According to PBE+D3(BJ), a two-dimensional (2D) nanosheet of TaHfSe4 (space group P2/m, No. 10) (layer count 1) has a work function of 4.8 eV.
According to RPBE, a (111) surface slab of Fe3Ga (film thickness ~8 Å) has a density of states within about 0.2 eV of the Fermi level of 0.890 states/eV per atom, a spin polarisation near the Fermi level of -57.02 % and a largest spin moment on one atom of 2.561 μB.
At the revPBE level, the (11-20) facet of ilmenite CdSnO3 (space group R-3, No. 148) (film thickness 11.0 Å) (remark: doubtful: it includes the strain energy of another functional's geometry) shows a surface energy of 0.9 J/m2.
According to LDA, the point defect Ti(Ga) in chalcopyrite AgGaTe2 (substitution level 1/8) has a net spin moment of the cell of 0.926 μB and a largest spin moment on one atom of 0.981 μB.
According to GGA-PBE, the point defect Se(P) in Zr2Ge2PCl (space group P4mm, No. 99) (substitution level 1/4) (remark: doubtful) has a density of states within about 0.4 eV of the Fermi level of 0.280 states/eV per atom.
At the GGA-PBE level, Fe2O3 (space group R-3c, No. 167) shows a volume of 9 Å³/atom. Experimentally, Fe2O3 (R-3c) has a volume of 10.09 Å³/atom (diffraction).
According to r²SCAN, ordered Sc0.5Al0.5N (space group Cm, No. 8) has a lattice constant a of 5.851 Å, a lattice constant b of 10.08 Å and a lattice constant c of 4.930 Å.
At the GGA-PBEsol level, the (100) surface of PtNiSi2 (space group Pmn21) (3.5 Å film) shows a work function of 4.7 eV.
At the GGA-PBE level, InAlPSb (space group Pmm2) shows a formation energy of -0.2 eV/atom.
According to PW91, the (110) facet of TaVC2 (space group P4/mmm, No. 123) (film thickness 8.6 Å) (remark: doubtful: it includes the strain energy of another functional's geometry) has a surface energy of 1.4 J/m2.
At the HSE06@PBE level, a sheet of Ga6TeSe3S2 (space group Cm) (3 layers) (remark: doubtful) shows an electron affinity of 4.3 eV.
According to r²SCAN, the neutral point defect V(Si) (site 3 of 4) in Si6Ge5C (space group Cm, No. 8) (vs. pure elements, 36 atoms/cell) has a formation energy of 2.2 eV.
At the GGA-PBEsol level, the point defect As(Bi) in BaMg2Bi2 (space group P-3m1, No. 164) (substitution level 1/12) shows a substitution energy of -0.6 eV.
According to PBE+D3(BJ), PbGeAs2 (space group Cm, No. 8) has a mean spacing of the layers of 6.353 Å.
At the PBE+D3(BJ) level, Sb4AsTe4Br (space group Cm, No. 8) shows a formation energy of -0.1 eV/atom.
According to HSE06@PBE, the (11-20) facet of Zn2PI (space group P3m1, No. 156) (film thickness 4.0 Å) has a theoretical band gap of 3.7 eV.